[PBE+U] Ti3HfO8 (#10), -1% equibiaxial strain in (100) (remark: doubtful): electron effective mass = 0.82 m_e
[revPBE] NaCl-type scandium antimonide (remark: without LO-TO splitting): highest zone-center phonon = 201 cm-1
[vdW-DF-cx] stannic oxide (#87), -0.8% uniaxial strain parallel to [001]: electron effective mass = 0.29 m_e [lab value: unstrained SnO2 (P42/mnm): electron mass = 0.3 m_e (density-of-states)]
[LAK] α-cesium antimony chloride (#150), under 8 GPa: electron effective mass = 0.39 m_e
[MACE-MPA-0 (machine-learned potential)] SRO (#12), +1% equibiaxial strain in (100): volume = 13 Å³/atom [lab value: unstrained SrRuO3 (Pnma): volume = 12.08 Å³/atom (diffraction)]
[PW91] Cu (Fm-3m): density of states within about 0.2 eV of the Fermi level = 0.282 states/eV per atom, mean Fermi velocity = 11.85 10⁵ m/s
[DFT (PBE)] Zr2V12Fe5 (R-3m): theoretical gap between filled and empty bands at the mesh's k-points, which can be wider than the band gap (0 if under 0.1 eV) = 0.00 eV
[rev-vdW-DF2] AlBN2 (#12): shortest distance from N to its first shell of neighbours = 1.423 Å, longest distance from N to its first shell of neighbours = 1.553 Å
[MACE-MPA-0 (machine-learned potential)] VInSe4 (#14), +1% uniaxial strain parallel to [010]: energy relative to the unstrained cell = 0.542 meV/atom, uniaxial stress, positive in tension = 0.757 GPa
[r2SCAN meta-GGA] In2CuGeO6 (#187), +1.2% equibiaxial strain in (0001): lattice constant a = 3.478 Å, lattice constant c = 11.29 Å, density = 6.482 g/cm³, mean distance to the nearest neighbour = 1.946 Å, shortest distance from O to its first shell of neighbours = 1.791 Å, longest distance from O to its first shell of neighbours = 2.112 Å
[DFT (PBEsol)] ZrSi5C6 (#156): density = 3.735 g/cm³, mean distance to the nearest neighbour = 1.911 Å, lattice constant a = 3.150 Å, lattice constant c = 15.71 Å, mean distance from the Zr site to its 4 nearest neighbours = 2.114 Å
[r2SCAN meta-GGA] Mg3Zn5O8 (Pm), Pm order with 42% unlike pairs (remark: doubtful: it includes the strain energy of another functional's geometry): energy relative to the Pm order with 46% unlike pairs = 0.547 meV/atom
[PBE0@PBE] Na4TeO5 (#2), -2.4% equibiaxial strain in (100): theoretical band gap = 4.5 eV
[PBE+U] Pd8Gd6Be15 (#225): lattice constant a = 11.94 Å
[DFT (PBEsol)] palladium disulfide (#164) (remark: doubtful: it includes the strain energy of another functional's geometry): energy relative to the Pbca structure = 6.42 meV/atom
[MACE-MPA-0 (machine-learned potential)] NiPdCoFe (#47), -2% uniaxial strain parallel to [100]: energy relative to the unstrained cell = 2.261 meV/atom, uniaxial stress, positive in tension = -2.757 GPa
[MACE-MPA-0 (machine-learned potential)] Hf2CaBaO6 (#107): volume = 15 Å³/atom
[MACE-MPA-0 (machine-learned potential)] Sn2Mn3Zr3 (#187): volume = 20 Å³/atom
[DFT (PBE)] α-Ti (P63/mmc), +1% uniaxial strain along [1-100]: lowest optical phonon at the zone centre (negative if imaginary) = 132.9 cm⁻¹
[PBE+U] Mo4Gd2Si3C3 (#63): formation energy = -0.4 eV/atom
[PET-MAD-S 1.6+D3(BJ) (machine-learned potential)] Al4P3Sb (#160), +1% uniaxial strain parallel to [0001]: energy relative to the unstrained cell = 0.830 meV/atom, uniaxial stress, positive in tension = 1.251 GPa
[DFT (PBE)] Hg3Mg2STe4 (#8): volume = 33 Å³/atom
[DFT (PBE)] L12 AuPd3 (#221): elastic constant C44 = 68.42 GPa, Poisson's ratio (Hill average) = 0.369, longitudinal speed of sound in a polycrystal = 4.078 km/s, transverse speed of sound in a polycrystal = 1.860 km/s, elastic Debye temperature = 248.1 K
[DFT (PBEsol)] natisite-type lithium titanium silicate: volume = 10 Å³/atom
[PET-OMat-S (machine-learned potential)] molybdenum ditelluride (#205): volume = 25 Å³/atom [lab value: MoTe2 (P63/mmc): volume = 24.96 Å³/atom (diffraction)]
[DFT-LDA] Pb2STe (C2/m), C2/m order (remark: doubtful: it includes the strain energy of another functional's geometry): formation energy = -0.4 eV/atom
[DFT (PBE)] Pt2GeSi (#26), constrained to the Ni2GeSi lattice: density of states within about 0.2 eV of the Fermi level = 0.200 states/eV per atom
[PET-OMat-S (machine-learned potential)] GeSi5N8 (#6), +1% equibiaxial strain in (001): volume = 11 Å³/atom
[rigid-ion Morse (force field)] tetragonal CaTiO3 (I4/mcm), +1.5% uniaxial strain along [100]: volume = 11 Å³/atom [lab value: unstrained CaTiO3 (I4/mcm): volume = 11.76 Å³/atom (298 K, diffraction)]
[LAK] A15 Ta3Si: volume = 17 Å³/atom
[DFT (PBEsol)] Sc2InGaO6 (R3), +1.5% uniaxial strain along [1-100]: energy relative to the unstrained cell = 1.598 meV/atom, uniaxial stress, positive in tension = 2.998 GPa
[HSE06@PBE] PbCaSn2O6 (I-42m): theoretical band gap = 2.9 eV